First-principles data

Zr₄PdCuGe₄P₂S₂ [P4̄m2, tetragonal] by DFT-r2SCAN -> cell volume per atom 17.0 Å^3/atom
Ti₈Ru₈Ir₈Ga₇Si [F4̄3m, cubic] by DFT-r2SCAN -> net magnetic moment μ 0.00 μB per atom
K₃SnTe₃ [C2/m, monoclinic] by r2SCAN+rVV10 -> heat of formation -0.98 eV/atom
Cd₂BeTe₃ [Cmc2₁, orthorhombic] by r2SCAN+rVV10 -> heat of formation -0.48 eV/atom
TaNbO₅(1 1 0) slab [Cm, monoclinic] by r2SCAN+rVV10 -> E_surf 0.94 J/m²
BaGdO2F [Imma], (130) surface by DFT-r2SCAN -> E_surf 0.87 J/m²
MgMn₃Au₂Te₁₂ [Pm, monoclinic] by DFT-r2SCAN -> heat of formation -0.32 eV/atom
BaMn(PO₄)₂(1 0 1) slab [C2/m, monoclinic] by r2SCAN+U -> E_surf 0.83 J/m²
Bi₃In₃O₂F₁₄ [Pc, monoclinic] by r2SCAN+rVV10 -> heat of formation -2.56 eV/atom
scheelite-type LaAsO₄ by DFT-r2SCAN -> bulk modulus 138 GPa
V3(BO3)2 [R-3] by DFT-HSE06 -> cell volume per atom 9.6 Å^3/atom
Y₃Zr₂Sn₂Sb(0 0 1) slab [P4/nmm, tetragonal] by DFT-r2SCAN -> r2SCAN molecular adsorption energy of CH₄ -0.15 eV
Sc₃Ge₆SbTe₁₂(1 0 2) slab [P1̄, triclinic] by r2SCAN+rVV10 -> E_surf 0.44 J/m²
NaZrPd₆ [P4/mmm, tetragonal] by DFT-r2SCAN -> net magnetic moment μ 0.00 μB per atom
InHfF₅ [Cmcm, orthorhombic] by HSEsol -> calculated direct gap Eg^dir 2.66 eV, calculated SOC-corrected band gap 2.64 eV, density 4.86 g/cm3, ΔE vs. competing phases 56 meV/atom
V₂O₅ [Cm, monoclinic] by r2SCAN+U+rVV10 -> calculated band-gap energy 1.72 eV; vs experimental value: V2O5 (orthorhombic layered (Pmmn)): optical gap 2.38 eV (optical reflectance)
La₄Ni₁₃ [R3̄m, rhombohedral] by DFT-r2SCAN -> bulk modulus 101 GPa
Na₂LiYIn₂S₆(1 3 1) slab [C2/m, monoclinic], against: water by band alignment (HSE06, as a correction to r2SCAN) -> CBM energy above the H⁺/H₂ level at pH 7 (HSE06) 1.04 eV, band-edge overpotential for oxygen evolution χ(O₂) at pH 7 (HSE06) 0.81 eV, limiting driving force for water splitting at pH 7 (HSE06) 0.81 eV
Li3SrAlO4 [P-1] by an estimate of Ce³⁺'s light (r2SCAN+U ΔSCF and a learned potential's force constants, scaled to measurement) -> estimated Ce³⁺ 5d→4f emission energy 2.66 eV
Ti3Ir2AlB4 [P63/mmc] by DFT-r2SCAN -> net magnetic moment μ 0.00 μB per atom
BeCo₂₃O₂₄ [P1, triclinic] by DFT-HSE06 -> density 5.20 g/cm3, ΔE vs. competing phases 11 meV/atom
Al2SbP [I-42d] by DD-RSH-CAM with spin-orbit coupling -> calculated band-gap energy 1.81 eV
ThCoAlH2 [P63/mmc], (10-12) surface by RPBE (remark: on (10−12), next to Al, Co and Th) -> ΔE‡(N₂* dissociation, RPBE) 0.58 eV, DFT-RPBE energy of side-by-side N₂ dissociation products -0.90 eV
La₃Ga₃Al₂HfO₁₄ [P321, trigonal] by DFT-r2SCAN -> cell volume per atom 13.2 Å^3/atom